With PBE, we obtain for Cl substituting for Se in 2H-WSe2 in P63/mmc (under +4.5% of biaxial strain in the (0001) plane, 1 in 16) a computed widest band gap in the vicinity of the Fermi level of 0.415 eV and a computed HOMO-LUMO energy gap ΔE<sub>HL</sub> of 0.000 eV. In experiments on undoped WSe2 (layered bulk crystal, P63/mmc), the band gap is 1.32 eV (scanning tunnelling spectroscopy). With r2SCAN, we obtain for a neutral O vacancy (site 2 of 2) in Na2TaNbO6 in R3 (40-atom cell) (remark: doubtful: the moment doesn't fit the electron count, so bands are partly filled on this k-mesh) a computed widest band gap in the vicinity of the Fermi level of 2.016 eV and a computed HOMO-LUMO energy gap ΔE<sub>HL</sub> of 0.000 eV. Calculations on a free-standing 2D crystal of tungsten(IV) telluride (WTe<sub>2</sub>) with HSE06 yield a computed widest band gap in the vicinity of the Fermi level of 1.560 eV and a computed HOMO-LUMO energy gap ΔE<sub>HL</sub> of 1.560 eV. Calculations on Al2PAs in P-4m2 with HSE06+D3(BJ) yield a computed widest band gap in the vicinity of the Fermi level of 2.039 eV and a computed HOMO-LUMO energy gap ΔE<sub>HL</sub> of 2.039 eV. With revPBE, we obtain for GaAl<sub>2</sub>N<sub>3</sub> in #186 a computed widest band gap in the vicinity of the Fermi level of 3.120 eV and a computed HOMO-LUMO energy gap ΔE<sub>HL</sub> of 3.120 eV. In the lab, GaAl2N3 (alloy, P63mc) shows a band gap of 4.87 eV (film, optical transmittance and reflectance). With HSE06, we obtain for SiC<sub>3</sub> in #160 (under -0.75% of biaxial strain in the (0001) plane ({111} on the underlying cubic axes)) a computed widest band gap in the vicinity of the Fermi level of 2.210 eV and a computed HOMO-LUMO energy gap ΔE<sub>HL</sub> of 2.210 eV. With HSE06@PBE, we obtain for a neutral Zn-on-Te antisite (next to 3 Mg and 1 Zn) in MgZnTe2 in Pmn21 (32-atom cell) (remark: doubtful) a computed widest band gap in the vicinity of the Fermi level of 1.350 eV. Calculations on a Sr-for-Ba substitution (site 3 of 3) in Ba<sub>4</sub>Ta<sub>2</sub>O<sub>9</sub> in #176 (1 in 8) with PBE0@PBE yield a computed widest band gap in the vicinity of the Fermi level of 6.648 eV and a computed HOMO-LUMO energy gap ΔE<sub>HL</sub> of 6.648 eV. With PBE+D3, we obtain for neutral Si on the Sn site in SnSiO<sub>4</sub> in #65 (24-atom cell) a computed widest band gap in the vicinity of the Fermi level of 1.900 eV and a computed HOMO-LUMO energy gap ΔE<sub>HL</sub> of 1.900 eV. With mBJ, we obtain for a Ge-for-N substitution in Th3P4-type trihafnium tetranitride (1 in 16) a computed widest band gap in the vicinity of the Fermi level of 0.717 eV and a computed HOMO-LUMO energy gap ΔE<sub>HL</sub> of 0.000 eV. As measured, undoped Hf3N4 (I-43d) has a band gap of 2.05 eV (soft X-ray absorption and emission spectroscopy). Calculations on scheelite-type barium tungsten oxide with LDA yield a computed widest band gap in the vicinity of the Fermi level of 4.547 eV and a computed HOMO-LUMO energy gap ΔE<sub>HL</sub> of 4.547 eV. With r2SCAN+rVV10, we obtain for Al<sub>2</sub>B<sub>12</sub>CN<sub>13</sub> in #1 (middle pair) a computed widest band gap in the vicinity of the Fermi level of 3.582 eV and a computed HOMO-LUMO energy gap ΔE<sub>HL</sub> of 0.366 eV.